Benchmark for L21 CeCu2In

Bulk modulus. Calculations give 79 GPa with r2SCAN and 81 GPa with PBE. In the lab it is 97 GPa (295 K, powder X-ray diffraction under pressure).

Volume. Calculations give 18.26 Å³/atom with PBEsol, 19.48 Å³/atom with MACE-MPA-0 (machine-learned potential), 19.3 Å³/atom with PBE and 19.16 Å³/atom with r2SCAN. In the lab it is 19.57 Å³/atom (diffraction).

Band gap. Calculations give 0.00 eV with PBEsol, 0.00 eV with PBE, 0.00 eV with r2SCAN, 0.00 eV with HSE06 and 0.00 eV with LDA+SOC. Experiment gives 0 eV (cubic Heusler type, a metal, no gap).

Lattice constant a. Calculations give 6.635 Å with PBEsol. In the lab it is 6.785 Å (MnCu2Al type) and 6.791 Å (diffraction).